First-principles data

| compound | space group | case | functional | remark | result | observed |
|---|---|---|---|---|---|---|
| CoCuAg₂O₄ | P2/m | temperature: 300, mass of: Cu, mass: 197.0 | Boltzmann equation in the hybrid HSE06, with Cu's mass set to 197 | without scattering by spins, k-mesh untested | BTE-calculated LTC along the b axis at 300 K using the HSE06 hybrid functional with one element assigned a different mass 37.95 W m-1 K-1; HSE06 phonon thermal conductivity in the c direction at 300 K from the Boltzmann transport equation with the mass of one atomic species changed 32.20 W m-1 K-1 | - |
| NiZnSn | F-43m | - | r2SCAN+rVV10 | - | density 8.03 g/cc; energy relative to competing phases 43 meV/atom; cohesive energy (E_coh) 3.53 eV per atom; D(EF) 0.41 per eV per atom | - |
| SrSiN₂ | P2₁/c | (100) surface plane | r²SCAN | - | surface energy 0.67 J/m^2 | - |
| IrW₅Ta₆ | Immm | - | r²SCAN | - | total magnetic moment per atom 0.00 μ_B/atom | - |
| orthorhombic perovskite ZrBaS₃ | - | (001) surface plane | r2SCAN+rVV10 | - | surface energy 0.76 J/m^2 | - |
| La₂CF | R3̄m | - | r2SCAN, from the optical spectrum | - | Drude plasma frequency 4.29 eV | - |
| brüggenite (Ca(IO₃)₂·H₂O) | - | - | r2SCAN0 | - | enthalpy of formation -1.04 eV per atom | formation enthalpy -309.1 kcal/mol for Ca(IO3)2(H2O)1, or -1.117 eV/atom (298 K) |
| Ga5As3Te3 | Pc | - | HSE06 | - | computed VBM–CBM gap 0.41 eV | - |
| Nb₂CaO₄ | Pbcm | - | PBE0 | - | enthalpy of formation -2.81 eV per atom | - |
| hafnon (HfSiO₄) | - | wavelength: 150, thickness: 2000, diameter: 80, bias: 5, gap: HSE06, bands: semilocal | AMSET (on r2SCAN's bands) | - | μe in the photodiode 6.9 cm²/(V s); mobility μp of holes in the photodiode material 8.1 cm²/(V s) | - |
| V₃Ti₃Mn₂Li₄O₁₆ | P1 | - | r2SCAN+U, with HSE06's ε∞ | - | highest Γ-point phonon frequency including LO–TO splitting 809 cm⁻¹; maximum principal refractive index n_max 2.23 | - |
| CaCdSe2 | P4/nmm | (001) surface | r2SCAN+rVV10 | - | surface energy 0.44 J/m^2 | - |
| Mn | Im3̄m | - | r²SCAN | - | site magnetic moment (max.) 3.83 μ_B; Js 0.00 T; absolute DOS spin polarization at EF 0.00 %; energy change from FM to the most stable non-FM ordering -259 meV per magnetic atom | Mn (α-Mn, I-43m): ordered moment 1.78 μB (for Mn, second of four inequivalent moments) |
| Ta₃NaO₈ | P2₁/c | - | r2SCAN, at 300 K with vibrations | - | r2SCAN volume at 300 K including vibrational effects 12.21 Å³ per atom | Ta3NaO8 (Ibam): volume 11.05 Å³/atom (diffraction) |
| AcAlO3 | Pm-3m | - | a photodiode's simulation (drift-diffusion, with HSE06's gap and AMSET on r2SCAN's bands) | - | product of 3 dB bandwidth and QE 0.00 GHz; QE (λ = 266 nm) 0.00 % | - |
| AlYGeO₅ | Pbam | - | r²SCAN | - | LTC in the direction of easiest heat flow at 300 K from the phonon Boltzmann equation at the r2SCAN level 12.22 W m-1 K-1; lattice thermal conductivity enhancement on isotopic purification at 300 K (r2SCAN) 1.18 % | - |
| MoGa₂O₆ | P4₂/mnm | temperature: 300 | PBEsol | - | phonon thermal conductivity κph in the best heat-conducting direction at 300 K (Boltzmann transport, PBEsol functional) 4.75 W m-1 K-1; PBEsol-BTE mean phonon thermal conductivity at 300 K neglecting phonon-isotope scattering 4.52 W m-1 K-1; 4ph share of the total scattering rate of heat-carrying phonons in a PBEsol phonon BTE calculation at 300 K 11.2 %; MFP above which phonons contribute half of κL at 300 K from the Boltzmann transport equation with PBEsol 7.0 nm; lattice thermal conductivity along the a axis at 300 K from the Boltzmann transport equation with the PBEsol functional 4.75 W m-1 K-1; BTE-calculated LTC parallel to the b axis at 300 K using the PBEsol functional 4.75 W m-1 K-1 | - |
| ZnCdSe₂ | P4̄m2 | - | at 0 K, r2SCAN | - | largest clamped electro-optic coefficient 3.85 pm/V; clamped (n³r/ε)_max with ε along the field 6.43 pm/V; largest n³r at constant strain 64.1 pm/V | - |
| TaSc₄N₅ | Immm | - | r²SCAN | - | total magnetic moment per atom 0.00 μ_B/atom | - |
| Si2Te3 | P-31m | - | the bands' velocities (r2SCAN, with PBEsol's spin-orbit correction) | - | r2SCAN plasma energy including any spin-orbit correction 2.24 eV | - |
| RuSc₃B₇ | Cmcm | - | anisotropic Eliashberg theory in r2SCAN | - | r2SCAN superconducting critical temperature from the anisotropic Eliashberg equations 0.0 K | - |
| MnLi₄GeO₆ | C2 | temperature: 300, mass of: Ge, mass: 207.2 | Boltzmann equation in the hybrid HSE06, with Ge's mass set to 207.2 | without scattering by spins | orientationally averaged κph at T = 300 K from the BTE with HSE06 force constants and an artificial mass for one element 5.40 W m-1 K-1; lattice thermal conductivity along the most conductive direction at 300 K from the Boltzmann transport equation (HSE06, atomic mass of one element changed) 6.41 W m-1 K-1; lattice thermal conductivity along the least conductive direction at 300 K (BTE, HSE06, atomic mass of one element changed) 3.73 W m-1 K-1; lattice thermal conductivity anisotropy ratio κ_max/κ_min at 300 K (BTE, HSE06, one element's mass changed) 1.72; average κL without isotope scattering at 300 K (HSE06 BTE, one element's mass modified) 5.55 W m-1 K-1; a-axis phonon thermal conductivity κph at T = 300 K from HSE06 Boltzmann transport with one element's mass artificially changed 6.39 W m-1 K-1 | - |
| Pr₄Ge₂I₃ | P3̄m1 | - | rev-vdW-DF2 | - | density 5.98 g/cc; energy relative to competing phases 10 meV/atom; D(EF) 0.31 per eV per atom | - |
| Sn₃Ti₂ | Cmce | - | r2SCAN+rVV10, from the optical spectrum | - | Drude plasma frequency 2.24 eV | - |
| CaHfB₂O₆ | R3̄ | gap: HSE06, wavelength: 589, thickness: 500 | r2SCAN with independent particles and HSE06's gap, where absorption reaches 1 per μm | - | absorption onset (α = 1 μm⁻¹) 7.03 eV | - |
| defect chalcopyrite Ga₂ZnTe₄ | I4̄ | temperature: 300 | HSE06 | - | κL along c at 300 K (HSE06, phonon BTE) 6.00 W m-1 K-1 | - |
| Cs2SiAs2 | Ibam | temperature: 300 | PBEsol | - | lattice thermal conductivity κl parallel to c at T = 300 K from Boltzmann transport calculations with the PBEsol functional 1.85 W m-1 K-1 | - |
| RuYO₄ | P2₁/c | - | r²SCAN | - | absolute ratio of negative- to positive-Grüneisen mode contributions to thermal expansion at 300 K, calculated with r²SCAN 3 %; orientationally averaged coefficient of linear thermal expansion αL at 300 K from fully quasiharmonic r²SCAN calculations 6.0 ×10⁻⁶ K⁻¹; mean (∂P/∂T)_V (300–1000 K, r2SCAN) 3.50 MPa/K | - |
| Mo₄ZrHf | F4̄3m | - | r²SCAN | - | shear modulus G 66 GPa; Young's modulus of elasticity 179 GPa | - |
| Pb₃Lu₅ | P6₃/mcm | - | r²SCAN | - | total magnetic moment per atom 0.00 μ_B/atom | - |
| V₂CaO₆ | C2/m | - | HSE06 | - | computed VBM–CBM gap 4.51 eV | - |
| Rh₇Ru₃ | C2/m | - | G0W0 from r2SCAN | - | excited-electron lifetime at 2 eV from one-shot GW 3.5 fs; single-shot GW inelastic MFP of excited electrons at 2 eV 3.8 nm; single-shot GW inelastic MFP of excited electrons at 5 eV 2.3 nm; quasihole lifetime at 2 eV from one-shot GW 3.7 fs; hole IMFP at 2 eV (G0W0) 1.7 nm | - |